When hexagonal Ga2CaN2 (space group #187) is calculated with HSE06, the magnetic moment is 0.00 μB/atom.
When hexagonal Ag3Ca3Sb2P (space group #189) is calculated with r2SCAN, the volume is 23.4 Å³/atom.
We ran r2SCAN on rhombohedral VAl3O7 (space group #146) and found that its density is 3.50 g/cm³ and its cohesive energy is 6.22 eV/atom.
We ran r2SCAN on CsTlWO4 (space group C2/m) and found that its volume is 24.0 Å³/atom.
When Mg5Hg3Sb (space group P63/mcm) is calculated with PBEsol, the magnetic moment is 0.00 μB/atom.
When tetragonal NiPt2Ge (space group #140) is calculated with PBE, the magnetic moment is 0.00 μB/atom.
We ran r2SCAN+D4 on SbSeCl (space group P21/m) and found that its formation energy is -0.58 eV/atom.
When monoclinic Rb2GeSe3 (space group #12) is calculated with HSE06, the computed least direct gap is 2.57 eV.
We ran r2SCAN on tetragonal Ni2TlSe2 (space group #139) and found that its formation energy is -0.31 eV/atom.
When orthorhombic Cd2Pd (space group #62) is calculated with r2SCAN, the width of the hyperbolic range of photon energy is 0.00 eV, the chroma C* is 20, the lightness L* is 87, the redness a* is 1, the yellowness b* is 20 and the least plasma energy over polarisations is 5.27 eV.
We ran r2SCAN on rhombohedral Na3SbSeS3 (space group #160) (remark: without LO-TO splitting) and found that its highest zone-center phonon is 380 cm-1.
We ran HSE06 on rhombohedral BiLi6KO6 (space group #166) and found that its volume is 10.5 Å³/atom. When BiLi6KO6 (R-3m) is measured, the volume is 10.65 Å³/atom (293 K, diffraction).
We ran r2SCAN on rhombohedral Ta2AgNaO6 (space group #146) and found that its density is 8.15 g/cm³, its energy above competing phases is 5 meV/atom and its cohesive energy is 6.25 eV/atom.
When trigonal W2LuTlO8 (space group #164) is calculated with r2SCAN+rVV10, the static dielectric constant is 9.3.
We ran DD-r2SCANH with spin-orbit coupling on CuBS2 (space group I-42d) and found that its excess of the least direct gap over the band gap by DD-r2SCANH is 0.00 eV.
When monoclinic TaCu2LiO4 (space group #15) (element: O) is calculated with r2SCAN, the mean screening shift of O 1s is 1.35 eV.
When orthorhombic NbKN2 (space group #61) is calculated with a calculation of effective masses (r2SCAN on HSE06's structure, without spin-orbit coupling), the distance from the holes' edge to the other spin's is 0.00 eV.
When ZnC2N3 (space group P-1) is calculated with HSE06, the computed band gap is 3.04 eV.
We ran r2SCAN+rVV10 on Ge2SiH (space group R-3m) and found that its electron effective mass is 0.14 m_e.
When tetragonal AuLi2I3 (space group #111) is calculated with r2SCAN+rVV10, the volume is 32.5 Å³/atom.
When orthorhombic AlInSr (space group #62) (wavelength: 300, thickness: 10) is calculated with PBE, the chroma C* is 4, the share of sunlight that a flat surface absorbs is 38 %, the transmittance of daylight through a film 10 nm thick is 16 %, the width of the hyperbolic range of photon energy is 0.00 eV and the contrast of the reflectance between polarisations at 300 nm is 11 points.
We ran r2SCAN on cubic GaLuLi2 (space group #225) and found that its highest vibration at Γ, without the longitudinal shift is 392 cm⁻¹, its lowest optical vibration is 112 cm⁻¹ and its frequency of Lu in step with its own copies is 95 cm⁻¹.
We ran PBEsol on trigonal Y2PI2 (space group #164) and found that its phonon-limited resistivity at 300 K along the best direction is 19.42 μΩ cm, its ratio of the highest to the lowest resistivity by direction is 33.55, its phonon-limited resistivity at 77 K by Ziman's formula is 4.38 μΩ cm, its rise of the phonon-limited resistivity with temperature at 300 K is 0.37 % per K, its Drude lifetime of the electrons at 300 K is 17.5 fs and its plasma energy in PBEsol is 3.12 eV.
When monoclinic MgNa2GeO4 (space group #7) is calculated with r2SCAN, the frequency of the strongest Raman line is 772 cm⁻¹, the scattering efficiency of the strongest Raman line above 50 cm⁻¹ is 39.2 10⁻⁹ per cm and steradian, the scattering efficiency of all the Raman lines above 50 cm⁻¹, longitudinal ones aside is 100.5 10⁻⁹ per cm and steradian, the share of the strongest Raman line in the area of all above 50 cm⁻¹, longitudinal ones aside is 39 % and the highest vibration at Γ, without the longitudinal shift is 788 cm⁻¹.